{"compound": "Bi2NaO6V", "space_group": "P21", "method": "r2SCAN", "shear modulus G [GPa]": 24, "Young's modulus [GPa]": 63}
{"compound": "2H-silicon carbide", "space_group": "P63mc", "method": "r2SCAN", "shear modulus G [GPa]": 201, "Young's modulus [GPa]": 466, "lab value": "SiC (α (hexagonal), P63mc): Young's modulus 440 GPa; SiC (α, P63mc): shear modulus 191 GPa (polycrystal, dynamic resonance)"}
{"compound": "Ce2CrN3", "space_group": "Immm", "method": "PBE", "shear modulus G [GPa]": 99.3, "Young's modulus [GPa]": 250}
{"compound": "Ti2Ni2Sn", "space_group": "P42/mnm", "method": "r2SCAN", "shear modulus G [GPa]": 79.6, "Young's modulus [GPa]": 204}
{"compound": "Eu2C6HS", "space_group": "R3m", "method": "r2SCAN", "shear modulus G [GPa]": 76, "Young's modulus [GPa]": 183}
{"compound": "BRh3Ta", "space_group": "Pm-3m", "method": "r2SCAN", "shear modulus G [GPa]": 34, "Young's modulus [GPa]": 98}
{"compound": "CuInMnPd", "space_group": "F-43m", "method": "r2SCAN", "shear modulus G [GPa]": 33, "Young's modulus [GPa]": 91}
{"compound": "sodium yttrium fluoride", "space_group": "I41/amd", "method": "r2SCAN", "shear modulus G [GPa]": 36, "Young's modulus [GPa]": 94}
{"compound": "orthorhombic gallium(III) selenide", "space_group": "Imm2", "method": "r2SCAN+rVV10", "shear modulus G [GPa]": 24, "Young's modulus [GPa]": 58, "lab value": "Ga2Se3 (F-43m): Young's modulus 60.5 GPa (Berkovich nanoindentation)"}
{"compound": "Cu4NiTiSe4", "space_group": "C2", "method": "r2SCAN+rVV10", "shear modulus G [GPa]": 28.6, "Young's modulus [GPa]": 76.8}
{"compound": "Ag3InTe4Tl2", "space_group": "P-3m1", "method": "r2SCAN+rVV10", "shear modulus G [GPa]": 6, "Young's modulus [GPa]": 17}
{"compound": "B2Co2ScW", "space_group": "Pmn21", "method": "r2SCAN", "shear modulus G [GPa]": 133.7, "Young's modulus [GPa]": 340}